Calculated properties

compound & space group & system & theory & result & observed \\
\hline
TaNbN2 & C2 & -2.4% uniaxial strain along [100] & PBE0@PBE & calculated VBM–CBM gap 1.7 eV & - \\
AgLiNb2O6 & R3, rhombohedral & - & HSE06@PBE & calculated minimum vertical band gap 4.378 eV & - \\
InCo & Pm-3m & - & PET-OMat-S (machine-learned potential) & formation energy per atom 0.1 eV/atom & - \\
Al4AsPSb2 & Pmm2, orthorhombic & 62% unlike-species pairs, Pm ordering & GGA-PBE & atomic volume 26 Å³ per atom & - \\
Ti4NbN5 & R-3m, rhombohedral & constrained to the Hf4NbN5 lattice & r²SCAN & calculated VBM–CBM gap 0.0 eV & - \\
Ni & Fm-3m, cubic & - & GGA-PBEsol & unit-cell edge length a 3.467 Å; theoretical density 9.351 g/cm³; avg. NN distance r_NN 2.452 Å & a = 3.524 Å (fcc), density = 8.9 g/cm³ (fcc, 298 K) \\
θ-Al2O3 & C2/m, monoclinic & +2.4% [001] uniaxial strain & rigid-ion Morse (force field) & atomic volume 9 Å³ per atom & unstrained Al2O3 (C2/m): volume = 9.37 Å³/atom (diffraction) \\
Sn2Te3S & Cm, monoclinic & - & PBEsol+D3(BJ) & density of states within about 0.4 eV of the Fermi energy 0.439 states/eV per atom & - \\
La3YAl4O12 & Im-3m, cubic & - & HSE06@PBE & calculated VBM–CBM gap 5.1 eV & - \\
B2 NiZn & - & -2.4% [001] uniaxial strain & GGA-PBEsol & density of states within about 0.2 eV of the Fermi energy 0.533 states/eV per atom; mean Fermi speed 5.125 10⁵ m/s; σ (uniaxial, tension positive) 0.367 GPa & - \\
anatase-type SnO2 & - & - & GGA-PBE & CBM effective mass 0.22 m_e & SnO2 (P42/mnm): electron mass = 0.3 m_e (density-of-states) \\
FeB-type TiSi & Pnma & +1% biaxial strain in the (100) plane & GGA-PBE & calculated VBM–CBM gap 0.0 eV & unstrained TiSi (Pnma): band gap = 0 eV (metallic, no gap) \\
MoAg & Pm-3m, cubic & - & GGA-PBEsol & density of states within about 0.2 eV of the Fermi energy 1.403 states/eV per atom & - \\
Ga2PAs & P3m1 & - & r²SCAN & second-order elastic constant C33 169.5 GPa; second-order elastic constant C44 46.71 GPa; Poisson's ratio ν_H in the Hill approximation 0.230; Vickers hardness H_V from an empirical formula 7.946 GPa; polycrystalline P-wave velocity 5.622 km/s; transverse elastic wave velocity in the polycrystal 3.330 km/s & - \\
TiNbCN & P4/mmm, tetragonal & - & GGA-PBEsol & density of states within about 0.2 eV of the Fermi energy 0.364 states/eV per atom; mean Fermi speed 7.508 10⁵ m/s; G_VRH 199.4 GPa; E_Hill 491.8 GPa; second-order elastic constant C11 556.0 GPa; second-order elastic constant C12 235.8 GPa & TiNbCN (alloy, Fm-3m): Young's modulus = 460 GPa (sound velocity) \\
MoSSe & P3m1 & -3% biaxial strain in the (0001) plane & LDA & calculated VBM–CBM gap 0.5 eV & MoSSe (P3m1): band gap = 1.96 eV (film, 1 layer, 13 K, scanning tunnelling spectroscopy) \\
Nd2CuO4-type La2PdO4 & - & - & vdW-DF-cx & calculated VBM–CBM gap 0.0 eV & - \\
MgBi & P-6m2 & -2% biaxial strain in the (0001) plane & PET-OMAD-S (machine-learned potential) & atomic volume 26 Å³ per atom & - \\
HfZrSe2Te2 & Pm, monoclinic & - & PBE+D3(BJ) & atomic volume 26 Å³ per atom & - \\
Ge3Si3N8 & Pm, monoclinic & - & mBJ & calculated minimum vertical band gap 4.706 eV & - \\
Nb5Ge3 & I4/mcm & - & GGA-PBE & density of states within about 0.4 eV of the Fermi energy 0.552 states/eV per atom & - \\
ScNbAs2Cl2 & P-6m2, hexagonal & - & optB88-vdW & calculated VBM–CBM gap 0.0 eV & - \\
B2NP & P3m1, trigonal & ε_biax = +2% in the (11-20) plane & PET-MAD-S 1.6 (machine-learned potential) & atomic volume 9 Å³ per atom & - \\
In2GaN3 & P3m1 & - & r²SCAN & bulk elastic modulus 152 GPa & - \\